{"formula": "GaSnTlF6", "sg": "P3, No. 143", "xc": "PBEsol", "a-axis length [Å]": 5.691, "density ρ [g/cm^3]": 5.524, "average nearest-neighbor distance ⟨dNN⟩ [Å]": 2.034}
{"formula": "RhCo4", "sg": "I4/m, No. 87", "case": "+2% biaxial strain parallel to (001)", "xc": "r2SCAN", "a-axis length [Å]": 5.822, "lattice parameter c [Å]": 3.476, "density ρ [g/cm^3]": 9.545, "average nearest-neighbor distance ⟨dNN⟩ [Å]": 2.510, "shortest bond length from Rh to its first coordination sphere [Å]": 2.557, "maximum distance from Rh to its first-shell neighbors [Å]": 2.588}
{"formula": "YPdIn", "sg": "P-62m", "xc": "r2SCAN", "a-axis length [Å]": 7.698, "lattice parameter c [Å]": 3.815, "density ρ [g/cm^3]": 7.891, "average nearest-neighbor distance ⟨dNN⟩ [Å]": 2.874, "experimental value": "a = 7.649, c = 3.819 Å (Fe2P type)"}
{"formula": "SrMg2P2", "sg": "P-3m1", "case": "+1.6% uniaxial strain along [0001]", "xc": "r2SCAN", "a-axis length [Å]": 4.282, "lattice parameter c [Å]": 7.372, "density ρ [g/cm^3]": 2.812, "average nearest-neighbor distance ⟨dNN⟩ [Å]": 2.704, "shortest bond length from Mg to its first coordination sphere [Å]": 2.590, "maximum distance from Mg to its first-shell neighbors [Å]": 2.656}
{"formula": "Ta", "sg": "Im-3m", "case": "+2.4% uniaxial strain along [111]", "xc": "r2SCAN", "a-axis length [Å]": 3.317, "density ρ [g/cm^3]": 16.48, "average nearest-neighbor distance ⟨dNN⟩ [Å]": 2.852, "shortest bond length from Ta to its first coordination sphere [Å]": 2.852, "maximum distance from Ta to its first-shell neighbors [Å]": 2.933, "strain averaged over the two transverse directions [%]": -0.789, "experimental value": "unstrained Ta (Im-3m): density 16600 kg/m³ (at STP); unstrained Ta (bcc, Im-3m): a = 3.298 Å (298 K, X-ray diffraction)"}
{"formula": "Ni3Zr", "sg": "Fmmm, No. 69", "xc": "r2SCAN", "a-axis length [Å]": 5.247, "unit-cell edge length b [Å]": 5.246, "lattice parameter c [Å]": 7.489, "density ρ [g/cm^3]": 8.613, "average nearest-neighbor distance ⟨dNN⟩ [Å]": 2.623, "Zr–neighbour distance averaged over the 12 closest atoms [Å]": 2.631, "experimental value": "Ni3Zr (P63/mmc): density 8.3 g/cm³"}
{"formula": "MnInCu2Se4", "sg": "I-42m, No. 121", "xc": "r2SCAN", "a-axis length [Å]": 5.731, "lattice parameter c [Å]": 11.39, "density ρ [g/cm^3]": 5.438, "average nearest-neighbor distance ⟨dNN⟩ [Å]": 2.444}
{"formula": "Ga3InP3Sb", "sg": "R3m, No. 160", "xc": "r2SCAN", "a-axis length [Å]": 4.026, "lattice parameter c [Å]": 40.28, "density ρ [g/cm^3]": 4.745, "average nearest-neighbor distance ⟨dNN⟩ [Å]": 2.439}
{"formula": "Al6PAs5", "sg": "C222", "case": "+0.75% biaxial strain in the (001) plane", "xc": "r2SCAN", "a-axis length [Å]": 5.684, "unit-cell edge length b [Å]": 17.05, "lattice parameter c [Å]": 5.601, "density ρ [g/cm^3]": 3.472, "average nearest-neighbor distance ⟨dNN⟩ [Å]": 2.433, "shortest bond length from Al to its first coordination sphere [Å]": 2.397}
{"formula": "chalcopyrite-type CuPN2", "case": "+1.5% uniaxial deformation along [110]", "xc": "r2SCAN", "a-axis length [Å]": 4.492, "lattice parameter c [Å]": 7.617, "density ρ [g/cm^3]": 5.296, "average nearest-neighbor distance ⟨dNN⟩ [Å]": 1.756, "shortest bond length from P to its first coordination sphere [Å]": 1.644, "maximum distance from P to its first-shell neighbors [Å]": 1.646, "experimental value": "unstrained CuPN2 (I-42d): a = 4.503, c = 7.616 Å (powder X-ray diffraction)"}
{"formula": "Sn3Ge8Pb", "sg": "P3m1, No. 156", "case": "-2.25% biaxial strain parallel to (11-20)", "xc": "r2SCAN", "a-axis length [Å]": 4.180, "lattice parameter c [Å]": 20.56, "density ρ [g/cm^3]": 6.004, "average nearest-neighbor distance ⟨dNN⟩ [Å]": 2.532, "shortest bond length from Sn to its first coordination sphere [Å]": 2.583, "maximum distance from Sn to its first-shell neighbors [Å]": 2.629}
{"formula": "Ge2Si", "sg": "P3m1, No. 156", "case": "-1.5% biaxial strain parallel to (0001)", "xc": "r2SCAN", "a-axis length [Å]": 3.891, "lattice parameter c [Å]": 9.723, "density ρ [g/cm^3]": 4.516, "average nearest-neighbor distance ⟨dNN⟩ [Å]": 2.391, "shortest bond length from Si to its first coordination sphere [Å]": 2.386, "maximum distance from Si to its first-shell neighbors [Å]": 2.401}